First-principles data

Compound, Symmetry, Functional, Remark, Result, observed
AlGaScN₃, P3m1, MACE-MPA-0 (machine-learned potential), -, elastic stiffness constant C44 49.73 GPa; νH 0.314, -
TiCeS₂, R3̄m, MACE-MPA-0 (machine-learned potential), -, elastic stiffness constant C44 76.24 GPa; νH 0.279; isotropic aggregate VP 4.943 km/s; polycrystalline transverse sound velocity 2.735 km/s; Debye temperature from elastic constants 341.9 K, -
AgGaTe2, I-42d, WC, -, elastic stiffness constant C44 20.67 GPa; νH 0.364; isotropic aggregate VP 3.497 km/s; polycrystalline transverse sound velocity 1.619 km/s; Debye temperature from elastic constants 174.3 K, "longitudinal speed of sound = 2.99 km/s, Debye temperature = 182 K (calorimetric, low-temperature heat capacity)"
Li5Al4, P-3m1, SevenNet-0 (machine-learned potential), -, elastic stiffness constant C44 14.41 GPa, -
Zr₃CP, R3c, PET-OMAD-S (machine-learned potential), -, elastic stiffness constant C44 90.40 GPa; maximum zone-centre vibrational frequency of the computational cell 521.7 cm^-1, -
CdHg4Te5, R3m, PET-MAD-S 1.6+D3(BJ) (machine-learned potential), -, elastic stiffness constant C44 7.98 GPa, -
ZnCdO₂, P3m1, LDA, -, elastic stiffness constant C44 17.69 GPa; νH 0.410; isotropic aggregate VP 4.987 km/s; polycrystalline transverse sound velocity 1.949 km/s; Debye temperature from elastic constants 276.2 K, -
SnSi₂Ge₃, P3m1, GGA-PBE, -, elastic stiffness constant C44 38.73 GPa; νH 0.223; empirically estimated Vickers hardness 6.328 GPa; isotropic aggregate VP 5.150 km/s; polycrystalline transverse sound velocity 3.076 km/s; Debye temperature from elastic constants 348.8 K, -
SnLiNa₂, P6₃/mmc, PET-OMat-S (machine-learned potential), -, elastic stiffness constant C44 9.96 GPa, -
In₃Sb₂P, I4̄m2, GGA-PBE, doubtful, elastic stiffness constant C44 24.78 GPa; νH 0.326; empirically estimated Vickers hardness 2.503 GPa; isotropic aggregate VP 3.518 km/s; polycrystalline transverse sound velocity 1.787 km/s; Debye temperature from elastic constants 185.9 K, -
ZnHg₂SeTe₂, I4̄m2, GGA-PBE, doubtful, elastic stiffness constant C44 22.16 GPa; νH 0.329, -
In₅PAsSb₃, R3m, MACE-MPA-0 (machine-learned potential), -, elastic stiffness constant C44 15.74 GPa, -
GeBi2Se2Te2, R-3m, PET-OMat-S (machine-learned potential), -, elastic stiffness constant C44 23.56 GPa, -
MoHfN₂, P6̄m2, PET-OMat-S (machine-learned potential), -, elastic stiffness constant C44 118.8 GPa; νH 0.310, -
AlInO₃, R3c, GGA-PBE, -, elastic stiffness constant C44 83.52 GPa; maximum zone-centre vibrational frequency of the computational cell 655.9 cm^-1; νH 0.264; isotropic aggregate VP 7.005 km/s; polycrystalline transverse sound velocity 3.966 km/s; Debye temperature from elastic constants 598.9 K, -
CrLiPBr, P3m1, SevenNet-l3i5 (machine-learned potential), -, elastic stiffness constant C44 15.01 GPa; νH 0.277; isotropic aggregate VP 4.337 km/s; polycrystalline transverse sound velocity 2.409 km/s; Debye temperature from elastic constants 300.8 K, -